* AgCu2VSe4 [P-42m]: HSE06 E_f -0.56 eV atom⁻¹
* MgLi2SiSe4 [I-42m]: HSE06 theoretical density 3.387 g/cm3, average nearest-neighbor distance 2.383 Å, a 5.683 Å, average of the 4 shortest interatomic distances from the Li site 2.522 Å
* NbTi3Ge2 [I4mm]: PET-OMAD-S (machine-learned potential) shear modulus (VRH average) 54.27 GPa, Young's modulus (Voigt–Reuss–Hill average) 143.9 GPa, second-order elastic constant C11 170.9 GPa, second-order elastic constant C12 138.8 GPa, second-order elastic constant C13 87.14 GPa, second-order elastic constant C33 274.4 GPa
* BaPdGe3 [I4mm], [110] axis strained uniaxially by -2%: PBEsol electronic density of states near the Fermi level (within about 0.2 eV) 0.371 states/eV per atom, energy relative to the unstrained structure 2.588 meV/atom, σ (uniaxial, tension positive) -1.971 GPa
* HfV2CN2 [I4mm]: MACE-MPA-0 (machine-learned potential) E_f -1.13 eV atom⁻¹
* GeTe2 [P21/c], at 6 GPa: r²SCAN+D3(BJ)+SOC electronic density of states near the Fermi level (within about 0.4 eV) 0.238 states/eV per atom
* Ca2IrCdC [P4/mmm]: vdW-DF-cx atomic volume 19.7 Å3/atom
* Fe3Ni3Zn2C2 [Fmmm]: PET-OMat-S (machine-learned potential) atomic volume 10.6 Å3/atom
* Nb4ZnAlN2 [P-6m2]: PBEsol incompressibility 179 GPa
* ZrTiSi [P-62m]: PBEsol wavenumber of the lowest-lying optical phonon at the Brillouin zone centre (negative if imaginary) 163.3 1/cm, phonon contribution to the basal-plane electrical resistivity at 300 K 75.44 uOhm cm, phonon-limited electrical resistivity ρ_c at 300 K 17.90 uOhm cm, dimensionless electron–phonon coupling λ_el-ph 0.210, average distance an electron travels between collisions at 300 K 6.662 nm
* Cd4S3O [Cm]: LDA ΔH_mix relative to CdS (P63mc) and CdO (P63mc) 50.73 meV/atom
* δ′-NbN [P63/mmc], +1.6% uniaxial strain along [0001]: LDA electronic density of states near the Fermi level (within about 0.2 eV) 0.200 states/eV per atom, average Fermi velocity 4.536 10⁵ m/s, energy relative to the unstrained structure 4.610 meV/atom, σ (uniaxial, tension positive) 9.368 GPa
* wurtzite magnesium telluride, (0001) in-plane biaxial strain of +0.75%: PBEsol atomic volume 33.7 Å3/atom [observed: unstrained MgTe (P63mc): volume = 33.00 Å³/atom (diffraction)]
* Ti3Mo2Pd [P4/mmm]: HSE06 electronic density of states near the Fermi level (within about 0.2 eV) 0.795 states/eV per atom
* AlBN2 [Pm], +1.2% biaxial strain in the (100) plane: rev-vdW-DF2 wavenumber of the lowest-lying optical phonon at the Brillouin zone centre (negative if imaginary) 271.8 1/cm, average lattice thermal conductivity at 300 K 61.51 W/m-K, average κ_L at 300 K (isotopically pure) 62.19 W/m-K
* TaNiRhZn [I-4m2], at the lattice parameters of TaIrRhZn: r²SCAN+rVV10 magnetization M 0.00 Bohr magnetons per atom
* β-WB [Cmcm]: HSE06 wavenumber of the lowest-lying optical phonon at the Brillouin zone centre (negative if imaginary) 159.6 1/cm
* ZnGePAs [R3m], at p = 1 GPa: PBEsol wavenumber of the lowest-lying optical phonon at the Brillouin zone centre (negative if imaginary) 63.15 1/cm
* Hg8SeTe7 [P-4m2]: PBEsol (remark: without LO-TO splitting) highest-frequency Γ mode without LO–TO splitting 153 1/cm
* CdHg2ZnTe2S2 [Amm2]: MACE-MPA-0 (machine-learned potential) E_f -0.33 eV atom⁻¹
* Al2Ga3N4P [Imm2]: r2SCAN (remark: doubtful) m_h* (harmonic average over directions) 0.378 m₀
* Mg3La3AlGa2Si3 [C2]: r2SCAN (remark: without LO-TO splitting) highest-frequency Γ mode without LO–TO splitting 349 1/cm
* Hg2Zn3SSe4 [R3m], (11-20) in-plane biaxial strain of +1.2%: PBEsol energy relative to the unstrained structure 2.200 meV/atom, average in-plane stress (tensile positive) 1.213 GPa
* Tl3Ga3SeS2Te3 [P1], at 2 GPa: rVV10 atomic volume 26.7 Å3/atom